DFT results

tantalum vanadium rhodium antimonide Ta₅VRhSb (space group Pmm2, no. 25) by rev-vdW-DF2 → net spin moment 0.07 μ_B/atom
Ta₆W₅Co intermetallic (space group Immm, no. 71) by DFT (r2SCAN) → ΔHf -0.07 eV per atom
Ir3PtPd3Al (space group C2/c) by hybrid DFT (HSE06) (remark: doubtful: it includes the strain energy of another functional's geometry) → ΔHf -0.18 eV per atom
YGa (space group Cmcm), -1% uniaxial strain along [100] by DFT (r2SCAN) → a 4.295 angstrom, length of lattice vector b 10.87 angstrom, unit-cell parameter c 4.080 angstrom, volumetric mass density 5.533 g cm⁻³, mean nearest-neighbour distance 2.824 angstrom, distance from gallium to the closest atom in its first coordination shell 2.604 angstrom; vs observed: YGa (Cmcm): a = 4.302, b = 10.86, c = 4.073 Å (diffraction, on the paper's own axes)
Ca₂Ni₆Cu₃Ag intermetallic (space group Imm2, no. 44), [001] axis strained uniaxially by -1.5% by DFT (r2SCAN) → maximum distance from Ca to its first-shell neighbors 3.265 angstrom, average Poisson strain 0.435 %
Al₂PAs (space group R3̄m, no. 166) by DFT (r2SCAN) → ΔHf -0.35 eV per atom
TaWS₂Se₂, two-dimensional (2D) nanosheet by DFT-PBEsol (remark: doubtful) → workfunction 5.75 eV
strontium magnesium iridium silicide SrMg₂Ir₄Si₄ (space group I4̄2m, no. 121), [100] axis strained uniaxially by -3% by SCAN → mean density of states in a window of roughly ±0.4 eV centred on EF 0.385 states/eV per atom